crystal, space group, system, functional, remark, result, lab value
Al9Mn3Nb, "P63/mmc, hexagonal", -, r2SCAN, -, largest atomic moment 2.20 μB; magnetisation 0.00 T; size of the spin polarisation at Fermi level 0.00 %; lead of parallel spins over the best other order -8 meV per magnetic atom, -
MgMo2N4, Pmma, -, r2SCAN, -, calculated band gap 0.00 eV, -
H48K16LiMn7V8, "Fm-3m, cubic", -, r²SCAN+rVV10, -, density 2.57 g/cm³; energy above competing phases 38 meV/atom; cohesive energy 2.65 eV/atom; states at Fermi level 0.09 per eV per atom, -
MoO3V, "R-3, rhombohedral", -, r²SCAN+U, -, largest atomic moment 1.65 μB; magnetisation 0.00 T, -
B8Ni8Sr3, "P-1, triclinic", -, r2SCAN, -, formation energy -0.35 eV/atom, -
Al7In5O18, "P2221, orthorhombic", -, HSE06, -, volume 10.5 Å³/atom, -
Ge2HfN5Y, "C2/m, monoclinic", -, r2SCAN, -, density 6.00 g/cm³; energy above competing phases 79 meV/atom; cohesive energy 5.62 eV/atom, -
Al4LaSi3, "R-3m, rhombohedral", -, PBEsol, -, volume 20.0 Å³/atom, -
BiF6RbTl, "P21/c, monoclinic", -, HSE06, -, calculated least direct gap 2.39 eV; calculated band gap with spin-orbit coupling 2.41 eV, -
LiNbO3-type FeGaO3, -, -, r²SCAN+U, -, formation energy -1.91 eV/atom, -
CsS2Ti, "I-4m2, tetragonal", (110) face, r2SCAN, -, surface energy 0.33 J/m2, -
Co3B, Pnma, "double counting: fixed, bands: pbesol, kelvin: 600", PBEsol+DMFT at 600 K with a fixed double counting, -, "magnetic ions' share of the states at the poorer edge of the gap by DMFT, taken as 0 if there is no gap or a wide band sets it 0.00 %", -
C4Ni6Sr5, "C2/m, monoclinic", -, r2SCAN, -, magnetic moment 0.00 μB/atom, -
MgTe, "I-43m, cubic", -, r²SCAN+rVV10, -, density 3.01 g/cm³; energy above competing phases 158 meV/atom; cohesive energy 3.03 eV/atom, "MgTe (hexagonal, P63mc): density 3.86 g/cm³; MgTe (phase not stated): cohesive energy 2.96 eV per atom (heats of formation)"
AlGa3O3, "C2/m, monoclinic", -, r2SCAN, -, formation energy -1.80 eV/atom, -
O4TiV2, "P-3m1, trigonal", -, r²SCAN+U, -, calculated band gap 1.30 eV, -
Co2Li3N6YZr2, "Cm, monoclinic", -, r2SCAN, not an altermagnet, spin polarisation of a current along its best direction 0.00 %; largest altermagnetic splitting 0.00 eV; mean altermagnetic splitting 0.000 eV, -
Zr4V3CrAs4, P21/m, (110) surface, r2SCAN, -, surface energy 1.93 J/m2, -
AlCu2FeO5, "Pna21, orthorhombic", -, r²SCAN+U, -, largest atomic moment 3.91 μB; magnetisation 0.40 T; lead of parallel spins over the best other order -43 meV per magnetic atom, -
GeRuO4, I41md, -, r2SCAN, -, density 6.60 g/cm³; energy above competing phases 5 meV/atom; cohesive energy 5.09 eV/atom, -
GeSe4Si, "P-1, triclinic", -, r²SCAN+rVV10, -, formation energy -0.40 eV/atom, -
BiF6KTl, "P3, trigonal", -, r2SCAN, -, bulk modulus 46 GPa, -
Al4LaPt5Rh2, "I4/mmm, tetragonal", -, r2SCAN, -, formation energy -1.08 eV/atom, -
F2Ti, "P-31m, trigonal", -, r²SCAN+U, -, volume 13.1 Å³/atom, F2Ti (Fm-3m): volume 11.42 Å³/atom (diffraction)
O6Sb2TiZn, "R3, rhombohedral", -, r²SCAN+rVV10, -, volume 15.0 Å³/atom, -
Mn3O9Tc2Ti, "Cc, monoclinic", -, r²SCAN+U, -, bulk modulus 201 GPa, -
InO4V, "I41/amd, tetragonal", -, r2SCAN, -, density 5.20 g/cm³; energy above competing phases 61 meV/atom; cohesive energy 5.29 eV/atom, InO4V (phase not stated): density 4.61 g/cm³ (crystalline phase)
La2O12S2Te2, "P21/c, monoclinic", -, r²SCAN+rVV10, -, volume 15.4 Å³/atom, -
ZnCoO2, I-42d, -, r²SCAN+U, -, shear modulus 39 GPa; Young's modulus 108 GPa, -
LiMnCoGe, F-43m, (110) surface, r2SCAN, -, work function 3.37 eV, -
NbScSe4, "P4122, tetragonal", -, r²SCAN+rVV10, -, magnetic moment 0.00 μB/atom, -
BaSnSb2S6, C2/c, -, r2SCAN, -, volume 28.2 Å³/atom, -